Simulation summary

With DFT-r2SCAN, we obtain for MgTiN<sub>2</sub> (space group Pnma, #62) a volume of 11.4 Å³ per atom. Calculations on Rh<sub>5</sub>Cu<sub>3</sub>Be<sub>8</sub> (space group Pm-3m, #221) with DFT-r2SCAN yield a volume of 10.2 Å³ per atom. With PBE0, we obtain for GaAl<sub>3</sub>O<sub>6</sub> (space group R-3c, #167) a volume of 8.8 Å³ per atom. With DFT-r2SCAN, we obtain for Ir<sub>32</sub>ZnAl<sub>31</sub> (space group R3m, #160) a volume of 13.5 Å³ per atom. Calculations on LiMgBN<sub>2</sub> (space group I-4m2, #119) with DFT-r2SCAN yield a volume of 12.6 Å³ per atom. Calculations on La<sub>3</sub>Ga<sub>3</sub>Al<sub>2</sub>O<sub>12</sub> (space group Ia-3d, #230) with DFT-r2SCAN yield a volume of 12.3 Å³ per atom. Calculations on CsThRu4As4 (space group P4/mmm) with DFT-r2SCAN yield a volume of 21.6 Å³ per atom. Calculations on TlScS<sub>2</sub> (space group R-3m, #166) with r2SCAN+rVV10 yield a volume of 22.9 Å³ per atom. Calculations on MgPtAl2O6 (space group R3) with DFT-r2SCAN yield a volume of 9.5 Å³ per atom. Calculations on Sr<sub>2</sub>CuO<sub>3</sub> (space group Immm, #71) with r2SCAN+U yield a volume of 14.5 Å³ per atom. Measurements on it find a volume of 14.54 Å³/atom (diffraction). With r2SCANh, we obtain for Ti<sub>15</sub>Sn<sub>4</sub>OsO<sub>40</sub> (space group P-1, #2) a volume of 10.7 Å³ per atom. Calculations on YMg<sub>2</sub> (space group Fd-3m, #227) with DFT-r2SCAN yield a volume of 25.9 Å³ per atom. Experimentally, YMg2 (P63/mmc) has a volume of 25.47 Å³/atom (diffraction).